Calculated properties

A neutral native Pt interstitial in Ga3Pt4Sr2As (space group No. 21) (30-atom cell, from the pure elements) was studied in r²SCAN+SOC (remark: doubtful: it includes the strain energy of another functional's geometry), where its formation energy equals 1.1 eV.
Within HSE06 hybrid DFT, Ag on the Si site in β-lutetium pyrosilicate (1 in 6) is found to have a calculated widest gap near the Fermi level of 3.321 eV, a calculated gap between filled and empty levels of 1.987 eV, a net spin moment of the cell of 1 μB and a largest spin moment on one atom of 0.752 μB. Experiment gives undoped Lu2Si2O7 (C2/m) an optical gap of 7.15 eV (10 K, exciton peak in synchrotron VUV luminescence excitation).
The (100) face of CrInO3 (space group No. 62) (10.7 Å film) was studied in r²SCAN+rVV10 (remark: not the ground state), where its largest spin moment on one atom equals 2.541 μB.
Zn substituting for Au (11-fold site) in Au2CuSn (space group R3m) (12.5% Zn) was studied in r2SCAN meta-GGA, where its lattice constant a equals 4.338 Å, its lattice constant c equals 13.79 Å, its mean distance from the doped site to its 11 nearest neighbours equals 2.884 Å and its change in volume per atom equals -1.030 %.